Compound, Symmetry, Method, V/N [Å³ per atom], experimental value
orthorhombic K2NiP2, "Pnma, #62", DFT (r2SCAN), 25.2, K2NiP2 (Cmcm): volume 24.76 Å³/atom (diffraction)